Computed values

1. Cs2SnF2Br2Cl2 (Fmmm): r²SCAN (remark: doubtful) hole eff. mass (directional harmonic avg.) 1.328 m_e
2. LiLa2FeO6 (R-3): PBEsol (remark: not the ground state) hole eff. mass (directional harmonic avg.) 1.272 m_e, maximum local spin moment 2.230 μB
3. BiScNa₂Se₂S₂ (P2/m, #10), (001) in-plane biaxial strain of +0.5%: vdW-DF-cx hole eff. mass (directional harmonic avg.) 0.418 m_e, E(ε) − E(0) 0.295 meV/atom, mean biaxial stress (tension positive) 0.511 GPa
4. LuSF (R3̄m, #166), sheared by +3.38% between the [0001] and [112̄0] axes: r²SCAN+D3(BJ)-ATM hole eff. mass (directional harmonic avg.) 0.548 m_e, E(ε) − E(0) 1.992 meV/atom, shear stress σs 1.042 GPa
5. LiH4PCO3 (P21/c), -2.4% uniaxial strain along [010]: rVV10 (remark: doubtful) hole eff. mass (directional harmonic avg.) 4.601 m_e
6. CdLaPS (R3̄m, #166): optB88-vdW hole eff. mass (directional harmonic avg.) 0.795 m_e
7. C₁₆H₈Br₂As₂O₂ (P2₁/c, #14): r²SCAN+D3(BJ) (remark: doubtful: the cells may differ in a second way, such as a distortion that only some of them made, so their differences needn't come from the stated change) hole eff. mass (directional harmonic avg.) 0.547 m_e
8. ordered Mg₀.₅Cd₀.₅SnO₃ (R3, #146): PBEsol hole eff. mass (directional harmonic avg.) 2.107 m_e
9. CdGaCsCl₆ (P312, #149): PBEsol (remark: doubtful) hole eff. mass (directional harmonic avg.) 3.249 m_e
10. C₂As₂F₁₂N₂Te₄ (P2₁/c, #14), at 8 GPa: BEEF-vdW (remark: doubtful) hole eff. mass (directional harmonic avg.) 1.380 m_e
11. ordered MgTiIrIn₀.₅Al₀.₅ (P4̄m2, #115), (001) in-plane biaxial strain of +1%, no out-of-plane cell relaxation: PBEsol hole eff. mass (directional harmonic avg.) 0.687 m_e, median optical excitation energy 2.315 eV, E(ε) − E(0) 2.860 meV/atom, mean biaxial stress (tension positive) 3.084 GPa
12. Ta₂Mg₂O₇ (C2/m, #12): AK13 hole eff. mass (directional harmonic avg.) 1.857 m_e
13. RbF₅ (I4₁/amd, #141): r²SCAN (remark: doubtful) hole eff. mass (directional harmonic avg.) 0.547 m_e
14. InGa4PSb4 (I-4): SCAN+rVV10 (remark: doubtful: the gap is so narrow that the bands may be inverted) hole eff. mass (directional harmonic avg.) 0.045 m_e
15. MgPb₄S₃Se₂ (I4mm, #107), sheared by +3% between the [100] and [001] axes: r²SCAN (remark: doubtful: the cells may differ in a second way, such as a distortion that only some of them made, so their differences needn't come from the stated change) hole eff. mass (directional harmonic avg.) 0.294 m_e, E(ε) − E(0) -0.931 meV/atom, shear stress σs 0.099 GPa
16. Bi₂O₂Se (I4/mmm, #139), ε = +1.5% along [100], all other strain components zero: PBEsol+D3(BJ) (remark: doubtful: the gap is so narrow that the bands may be inverted) hole eff. mass (directional harmonic avg.) 0.468 m_e [measured: unstrained Bi2O2Se (I4/mmm): hole mass = 2.41 m_e (single crystal, longitudinal, ARPES)]
17. Bi₂PbO₆ (P3̄1m, #162): WC (remark: doubtful: the gap is so narrow that the bands may be inverted) hole eff. mass (directional harmonic avg.) 0.607 m_e
18. wurtzite BeO (P6₃mc, #186): r²SCAN+rVV10 hole eff. mass (directional harmonic avg.) 0.992 m_e
19. C₂₆H₈I₂F₁₄N₂O₄ (P1̄, #2): optB88-vdW (remark: doubtful) hole eff. mass (directional harmonic avg.) 4.821 m_e
20. AlBaGeH (P3m1, #156): PBEsol hole eff. mass (directional harmonic avg.) 0.608 m_e
21. C18H10S4 (P-1), at 8 GPa: r²SCAN+D3(BJ) hole eff. mass (directional harmonic avg.) 0.595 m_e
22. ordered FrNa₀.₅Li₀.₅Te (P4̄m2, #115): MVS hole eff. mass (directional harmonic avg.) 0.877 m_e
23. YbTlO₂ (R3̄m, #166): PBEsol (remark: doubtful) hole eff. mass (directional harmonic avg.) 0.535 m_e
24. Zn₆CdTe₇ (R3m, #160): PBEsol hole eff. mass (directional harmonic avg.) 0.263 m_e